DFT results

Task: estimate the DFT-r2SCAN result for the (112̄0) face of magnesium beryllium zinc telluride MgBeZnTe₃ (No. 156) (film thickness 6.4 Å).
Answer: electron affinity (EA) 3.57 eV

Task: estimate the DFT (LDA) result for the (112̄0) face of cesium lithium zirconium fluoride CsLiZrF₆ (No. 149) (film thickness 8.2 Å).
Answer: electron affinity (EA) 2.72 eV

Q: What does DFT-r2SCAN give for the (101̄0) face of Na₃Ba₃AsSb₂ (No. 189) (film thickness 7.2 Å)?
A: The electron affinity (EA) is 2.34 eV.

Q: What does DFT-r2SCAN give for the (1 0 0) face of iridium fluoride IrF₄ (No. 43) (film thickness 14.0 Å)?
A: The electron affinity (EA) is 7.11 eV.

Task: estimate the sX-LDA result for the (101̄0) face of K₂Mg₂Si₂O₇ (No. 162) (film thickness 13.2 Å).
Answer: electron affinity (EA) 0.83 eV

Q: What does DFT-r2SCAN give for a two-dimensional crystal of ordered InSe₀.₇₅S₀.₂₅ (remark: doubtful)?
A: The electron affinity (EA) is 4.26 eV.

Task: estimate the DFT-r2SCAN result for the (110) surface of gamma-CuI (F-43m) (12.6 Å film).
Answer: electron affinity (EA) 2.83 eV
Experimentally, CuI (F-43m) has an electron affinity of 3 eV.

Task: estimate the N12 result for the (001) surface of wolframite-type InVO4 (P2/c) (4.9 Å film).
Answer: electron affinity (EA) 5.50 eV

Task: estimate the sX-LDA result for a sheet of ZrPt2S2Se4 (Cm) (4 layers) (remark: doubtful).
Answer: electron affinity (EA) 5.21 eV

Task: estimate the DFT-r2SCAN result for the (1 0 0) face of lead selenide PbSe₂ (No. 140) (film thickness 9.6 Å).
Answer: electron affinity (EA) 4.69 eV

Q: What does r2SCAN+rVV10 give for a sheet of Ge2SeTe (Pmc21) (3 layers) (remark: doubtful: the cells may differ in a second way, such as a distortion that only some of them made, so their differences needn't come from the stated change)?
A: The electron affinity (EA) is 3.67 eV.

Task: estimate the MS-PBEl result for the (110) surface of SrMg2CrN4 (Pmn21) (8.8 Å film).
Answer: electron affinity (EA) 0.88 eV

Task: estimate the v2-sregTM result for the (100) surface of Si4C3Ge (Pmn21) (8.0 Å film).
Answer: electron affinity (EA) 4.57 eV

Q: What does r2SCAN+D3(BJ)-ATM+SOC give for a two-dimensional crystal of Pt₃TeS₅ (remark: doubtful)?
A: The electron affinity (EA) is 4.23 eV.

Task: estimate the r2SCAN+D3(BJ) result for the (101̄0) face of barium palladium oxide BaPdO₃ (No. 186) (film thickness 19.6 Å).
Answer: electron affinity (EA) 2.23 eV

Task: estimate the HISS result for the (112̄0) face of MgZn₃Se₃Te (No. 156) (film thickness 8.2 Å).
Answer: electron affinity (EA) 3.21 eV

Task: estimate the DFT (LDA) result for the (101̄0) face of ordered Si₀.₅Sn₀.₅ (No. 164) (7.3-Å-thick slab passivated with hydrogen).
Answer: electron affinity (EA) 3.73 eV

Q: What does DFT-r2SCAN give for the (0 1 0) face of Cs₂TeO₂F₄ (No. 12) (film thickness 9.4 Å)?
A: The electron affinity (EA) is 2.65 eV.

Q: What does MS-PBEl give for the (0 1 0) face of In₃Al₂PSb₄ (No. 8) (film thickness 8.8 Å)?
A: The electron affinity (EA) is 3.78 eV.

Task: estimate the HISS result for the (112̄0) face of magnesium cadmium zinc selenide Mg₂CdZn₂Se₅ (No. 160) (film thickness 4.1 Å).
Answer: electron affinity (EA) 3.11 eV

Task: estimate the HSE06@PBE result for a sheet of γ-InSe (R3m) (2 layers).
Answer: electron affinity (EA) 4.31 eV
Experiment gives InSe (layered, R3m) an electron affinity of 4.45 eV (few layers).

Task: estimate the DFT-HSE06 result for the (1 1 0) face of LaInPo₂ (No. 38) (film thickness 9.7 Å).
Answer: electron affinity (EA) 3.16 eV

Task: estimate the HISS result for the (1 1 0) face of strontium tin oxide Sr₂SnO₄ (No. 64) (film thickness 10.4 Å).
Answer: electron affinity (EA) 2.07 eV

Q: What does DFT-r2SCAN give for the (1 0 0) face of Zn₂SnSiAs₄ (No. 121) (film thickness 14.2 Å)?
A: The electron affinity (EA) is 4.83 eV.